Simulation summary

Compound & Symmetry & System & Theory & Result & observed \\
\hline
K2CuVS4 & Fddd & - & r²SCAN & total magnetic moment per atom 0.00 μB per atom & - \\
HgCdBe2S4 & I-42m & - & r2SCAN+rVV10 & G-modulus 31 GPa; tensile modulus 82 GPa & - \\
LaSiBO$_5$ & P3$_1$, trigonal & (11$\bar{2}$0)-oriented surface & r²SCAN & surface energy 0.88 J/m^2 & - \\
Pd$_5$ZnAs & P4/mmm, tetragonal & - & G₀W₀@r2SCAN & G0W0 electron lifetime at 2 eV 12.3 fs; electron IMFP at 2 eV (G0W0) 9.5 nm; electron IMFP at 5 eV (G0W0) 2.41 nm; G0W0 hole lifetime at 2 eV 4.9 fs; inelastic scattering length of holes at 2 eV in the G0W0 approximation 1.1 nm & - \\
ZrGe$_2$ & Cmcm, orthorhombic & (010)-oriented surface & r²SCAN & work function φ 4.25 eV & - \\
Ca$_4$GeN$_4$ & P$\bar{1}$, triclinic & - & HSE06, on the structure from r2SCAN, of the electrons alone, at long wavelengths & birefringence Δn calculated with HSE06 0.066; HSE06 refractive index 2.261 & - \\
Li$_4$BaPd$_2$ & I4/mmm, tetragonal & - & r²SCAN & density 4.79 g/cm^3; energy relative to competing phases 145 meV/atom; atomisation energy per atom 2.55 eV atom⁻¹; DOS at the Fermi level 0.46 per eV per atom & - \\
Ag2O3 & Fdd2 & - & HSE06 & volume 12.7 Å^3/atom & volume 12.36 Å³/atom (diffraction) \\